First-principles data

DFT-PBEsol predicts that Sn₅Ge₁₁ (Pmm2, #25) (biaxially strained by +0.75% in the (010) plane) has a calculated band gap of 0.00 eV.
HSE06@PBE predicts that Ba₂ZrPbO₆ (P4/mmm, #123) (biaxially strained by -0.5% in the (110) plane) (remark: doubtful: the step to a band edge, which was taken from another method's bands, may not hold here) has a calculated band gap of 2.72 eV.
WC gives a nanosheet of WSeTe a calculated band gap of 1.27 eV.
optB88-vdW predicts that beta-gallium(II) sulfide (starting from the P63/mmc structure) has a calculated band gap of 1.35 eV. In experiments on it, the band gap is 2.53 eV (beta polytype, hexagonal, 300 K, photomodulated reflectance).
PBE0@PBE gives Mg₆S₄TeSe (P3, #143) (biaxially strained by -3.6% in the (0001) plane) a calculated band gap of 4.18 eV.
DFT-PBE gives InAuO (Cmme, #67) (pressure: 6 GPa) a calculated band gap of 0.00 eV.
DFT (LDA) gives HfZrO₄ (HZO) (I4₁/a, #88) a calculated band gap of 4.20 eV.
DFT-r2SCAN predicts that SnSiO₄ (Pnc2, #30) (+1.12% [001]/[010] shear strain) has a calculated band gap of 2.77 eV.
HSEsol predicts that gamma-copper(I) bromide (F-43m, #216) ((111) biaxial strain, ε∥ = +2%, ε⊥ = 0) has a calculated band gap of 1.97 eV. When unstrained CuBr (F-43m) is measured, the band gap is 3.08 eV (direct).
GW (G0W0 from PBE) predicts that Ge₅Si (P3m1, #156) (remark: doubtful: the step to a band edge, which was taken from another method's bands, may not hold here) has a calculated band gap of 0.62 eV.
DFT (LDA) gives Ti3MoS8 (P-6m2) (+2.4% uniaxial strain along [11-20]) a calculated band gap of 0.00 eV.
PBE0@PBE predicts that Ca4Bi2O (I4/mmm) (-1.5% uniaxial strain along [001]) has a calculated band gap of 2.14 eV.
B3PW91 predicts that SiGe (P3m1) (+3.6% biaxial strain in the (0001) plane, other dimensions held) has a calculated band gap of 1.12 eV. As measured, Si0.5Ge0.5 (alloy, amorphous) has an optical gap of 1.43 eV (film, hydrogenated a-Si,Ge:H, about 50 at.% Ge, magnetron sputtered, Tauc plot).
DFT-HSE06 predicts that BiRuLa₂O₆ (R3, #146) (pressure: 5 GPa) has a calculated band gap of 0.00 eV.
DFT-HSE06 gives Pb5SnSe6 (P2/m) (+1.6% biaxial strain in the (010) plane, other dimensions held) a calculated band gap of 0.50 eV.
DFT-PBEsol predicts that zinc-blende CuCl (F-43m) has a calculated band gap of 0.40 eV. In the lab, it shows a band gap of 3.3 eV (approximate).